DFT results

Task: estimate the HSE06 result for NaCaInF6 in P3.
Answer: volume per atom 11.8 Å3/atom

Q: What does evGW0@r2SCAN give for α-cristobalite germanium(IV) oxide in P41212, no. 92?
A: The calculated band-gap energy is 6.66 eV.
In the lab, GeO2 (rutile, P42/mnm) shows a band gap of 4.6 eV (single crystal, spectroscopic ellipsometry).

Q: What does r2SCAN give for LaScPtPdZn4 in Amm2, no. 38?
A: The calculated density is 8.450 g/cc, the average nearest-neighbor distance is 2.643 angstrom, the a-axis length is 7.085 angstrom, the lattice parameter b is 4.295 angstrom, the cell length c is 9.647 angstrom and the ⟨d⟩ from the Pd site to its 9 NNs is 2.696 angstrom.

Q: What does r2SCAN+D3(BJ) give for discandium trisulfide in Fddd, no. 70 (-1.2% equibiaxial strain in (001)) (remark: doubtful)?
A: The conduction-band effective mass is 0.44 m0.

Q: What does PBEsol give for Rh2O3(II)-type diindium trioxide?
A: The calculated band-gap energy is 0.89 eV.
Experimentally, In2O3 (Ia-3) has a band gap of 2.72 eV (single crystal, indirect, optical absorption).

Task: estimate the r2SCAN result for Ag2GeS3 in Cc, no. 9 (+3% equibiaxial strain in (001), other strain components zero).
Answer: conduction-band effective mass 0.16 m0

Task: estimate the r2SCAN result for Mg2Be2ZnTe5 in R3m, no. 160.
Answer: volume per atom 23.0 Å3/atom

Task: estimate the LDA result for Ir2NiSn in P4/mmm.
Answer: elastic stiffness coefficient c13 226.7 GPa, elastic stiffness coefficient c33 343.5 GPa, elastic stiffness coefficient c44 137.9 GPa, ν_H 0.316, polycrystalline longitudinal sound velocity 5.048 km s⁻¹ and polycrystalline transverse sound velocity 2.616 km s⁻¹

Task: estimate the HSE06 result for ordered Mg0.4Zn0.6S0.2Se0.8 in R3m, no. 160.
Answer: calculated direct band gap 2.683 eV

Task: estimate the r2SCAN result for Sc5PSe4 in I4/m, no. 87 (uniaxial strain ε = -1.6% along [100]).
Answer: volume per atom 20.0 Å3/atom

Task: estimate the LDA result for CdNbF6 in Fm-3m, no. 225 (cell parameters taken from PbNbF6).
Answer: calculated band-gap energy 0.00 eV

Q: What does PBEsol give for Mo15Sn2Se19 in R-3c, no. 167 (-2% equibiaxial strain in (0001))?
A: The calculated band-gap energy is 0.00 eV.

Task: estimate the r2SCAN result for Cr2Fe5Pd3 in P2/m (+1.12% shear strain between [001] and [010]) (remark: doubtful: the cells may be in different spin or electronic states, so their differences needn't come from the stated change).
Answer: average nearest-neighbor distance 2.585 angstrom, distance from chromium to the closest atom in its first coordination shell 2.510 angstrom and longest Cr bond length in the first coordination shell 2.720 angstrom

Task: estimate the LDA result for Pt5Zn3 in Cmmm (+2% uniaxial strain along [001]).
Answer: mean density of states in a window of roughly ±0.2 eV centred on E_F 0.530 states/eV per atom

Task: estimate the PBEsol result for Ti2CoNi in I4/mmm, no. 139 (cell parameters taken from Ti2CoAl).
Answer: average nearest-neighbor distance 2.529 angstrom and ⟨d⟩ from the Ni site to its 4 NNs 2.624 angstrom

Task: estimate the GW (G₀W₀@PBE) result for ordered Ga0.5Al1.5BN3 in P3m1, no. 156 (P = 10 GPa).
Answer: calculated direct band gap 5.381 eV

Task: estimate the MACE-MPA-0 (machine-learned potential) result for TiMoNiSi3 in Amm2, no. 38.
Answer: lowest ω_opt(Γ) (< 0 if imaginary) 113.1 cm^-1

Q: What does r2SCAN give for Ge10SiC in Cm (at 4 GPa)?
A: The a-axis length is 14.19 angstrom, the lattice parameter b is 3.795 angstrom, the cell length c is 9.116 angstrom, the calculated density is 5.400 g/cc, the average nearest-neighbor distance is 2.259 angstrom and the distance from carbon to the closest atom in its first coordination shell is 2.038 angstrom.

Task: estimate the optPBE-vdW result for Sc4RuCo in P4/mmm.
Answer: volume per atom 19.5 Å3/atom

Task: estimate the AM05 result for Hf6NO in R-3, no. 148.
Answer: mean density of states in a window of roughly ±0.4 eV centred on E_F 0.557 states/eV per atom

Task: estimate the r2SCAN result for Ru2CoAgAl6 in Amm2, no. 38 (P = 20 GPa).
Answer: volume per atom 12.5 Å3/atom

Q: What does EV93 give for ordered Mg0.25Cd0.25Zn0.5O in Cmmm, no. 65?
A: The conduction-band effective mass is 0.21 m0.

Q: What does HISS give for ZrTi3B2 in P1 (P1 order with 46% unlike pairs) (remark: doubtful: it includes the strain energy of another functional's geometry)?
A: The energy relative to the Cm ordering is 4.613 meV atom⁻¹.

Q: What does LDA give for CS2 in Cmce (at 2 GPa)?
A: The lowest ω_opt(Γ) (< 0 if imaginary) is 67.91 cm^-1.

Task: estimate the LDA result for MoTiSnS6 in P3m1, no. 156 (remark: doubtful: it includes the strain energy of another functional's geometry).
Answer: formation energy per atom -0.86 eV/atom

Task: estimate the r2SCAN-L result for TaVSi2As2 in P4mm, no. 99.
Answer: calculated band-gap energy 0.00 eV

Task: estimate the r2SCAN result for NbSb6O12 in R-3, no. 148.
Answer: mean density of states in a window of roughly ±0.4 eV centred on E_F 0.307 states/eV per atom

Task: estimate the r2SCAN result for Rb2CrV4O13 in C2, no. 5.
Answer: maximum local spin moment 1.860 μB

Q: What does r2SCAN give for ordered Hf0.25Ti0.75O2 in Immm, no. 71?
A: The volume per atom is 10.9 Å3/atom.

Task: estimate the PBEsol result for Mo2HfVN4 in R3m, no. 160.
Answer: magnetic moment 0.06 Bohr magnetons per atom

Q: What does HSE12s give for Ba4ZnCuF12 in C2/m?
A: The magnetic moment is 0.06 Bohr magnetons per atom.

Q: What does GFN1-xTB (tight binding) give for V2C in P-3m1?
A: The arithmetic mean of the Voigt and Reuss shear moduli is 62.40 GPa, the Young's modulus (Voigt–Reuss–Hill average) is 159.8 GPa, the elastic stiffness coefficient c11 is 231.1 GPa, the elastic stiffness coefficient c12 is 76.61 GPa, the elastic stiffness coefficient c13 is 68.65 GPa and the elastic stiffness coefficient c33 is 202.6 GPa.